Simulation summary

crystal; symmetry; system; experiment; theory; remark; theoretical optical bandgap [eV]
Hg7InS6Cl5; P-1; on the r2SCAN+rVV10 structure; Hg7InS6Cl5 (triclinic): band gap 2.54 eV; r2SCAN+rVV10 with independent particles and HSE06's gap, where absorption reaches 1 per μm; -; 2.97
distorted-rutile niobium(IV) oxide; #88; on the r2SCAN structure; band gap 0.88 eV; r2SCAN with independent particles and HSE06's gap, where absorption reaches 1 per μm; by direct transitions alone, 0.21 eV above the indirect gap; 1.71
ZrGeTe4; Cmc21; on the r2SCAN+rVV10 structure; band gap 0.5 eV (photoresponse onset); G0W0 and the Wannier-Mott model, for the lowest exciton, which may be dark or indirect; estimated for the indirect exciton, with the direct one at 0.87 eV, and with the binding by the Wannier–Mott model; 0.76
bismuthinite (Bi2S3); Pnma; on the r2SCAN+rVV10 structure; band gap 1.3 eV (298 K); r2SCAN+rVV10 with independent particles and HSE06's gap, where absorption reaches 1 per μm; -; 2.17
vacancy-ordered layered perovskite caesium bismuth bromide; -; on the r2SCAN+rVV10 structure; optical gap 2.84 eV (at the exciton peak, at room temperature, by spectroscopic ellipsometry, on a single crystal); G0W0 and the Bethe-Salpeter equation, for the lowest exciton, which may be dark or indirect; -; 3.75
hexagonal Na3Sb; P63/mmc; on the r2SCAN+rVV10 structure; band gap 1.1 eV (α); r2SCAN+rVV10 with independent particles and HSE06's gap, where absorption reaches 1 per μm; -; 1.12
Bi12GeO20; I23; on the r2SCAN structure; band gap 3.2 eV; G0W0 and the Bethe-Salpeter equation, for the lowest exciton, which may be dark or indirect; estimated for the indirect exciton, with the direct one at 3.87 eV; 3.53
Ni3TeO6 (trinickel tellurate); #146; on the r2SCAN+U structure; optical gap 2.6 eV (roughly, the onset of strong interband transitions, at 4.2 and 300 K, from optical transmittance, on a single crystal); r2SCAN+U with independent particles and HSE06's gap, where absorption reaches 1 per μm; by direct transitions alone, 0.69 eV above the indirect gap; 4.06
perovskite rubidium cobalt trifluoride; -; on the r2SCAN+U structure; -; r2SCAN+U with independent particles and HSE06's gap, where absorption reaches 1 per μm; -; 6.24
Li(H2SeO3)(HSeO3) (lithium trihydrogen selenite); #7; on the r2SCAN structure; optical gap 4.9 eV (single crystal, 298 K, approximate value, optical absorption edge); G0W0 and the Bethe-Salpeter equation, for the lowest exciton, which may be dark or indirect; -; 5.83
orthorhombic SiSe2; Ibam; on the r2SCAN+rVV10 structure; SiSe2 (phase not stated): band gap 2.4 eV; G0W0 and the Bethe-Salpeter equation, for the lowest exciton, which may be dark or indirect; estimated for the indirect exciton, with the direct one at 3.26 eV; 3.02
NaBa2Cu3S5; #12; on the r2SCAN structure; -; r2SCAN with independent particles and HSE06's gap, where absorption reaches 1 per μm; by direct transitions alone, 0.58 eV above the indirect gap; 2.14
Nowotny–Juza lithium zinc phosphide; -; on the r2SCAN structure; band gap 2.04 eV (optical measurement at room temperature); G0W0 and the Wannier-Mott model, for the lowest exciton, which may be dark or indirect; estimated for the indirect exciton, with the direct one at 2.63 eV, and with the binding by the Wannier–Mott model; 2.06
BaHgS2; #26; on the r2SCAN+rVV10 structure; -; r2SCAN+rVV10 with independent particles and HSE06's gap, where absorption reaches 1 per μm; by direct transitions alone, 0.08 eV above the indirect gap; 2.05
beta-gallia; #12; on the r2SCAN structure; band gap 4.6 eV (β); r2SCAN with independent particles and G0W0's gap, where absorption reaches 1 per μm; by direct transitions alone, 0.15 eV above the indirect gap; 4.99
CsTmCdTe3; #63; on the r2SCAN+rVV10 structure; band gap 2.01 eV (orthorhombic); G0W0 and the Wannier-Mott model, for the lowest exciton, which may be dark or indirect; "with the binding by the Wannier–Mott model; 4f levels left out"; 2.80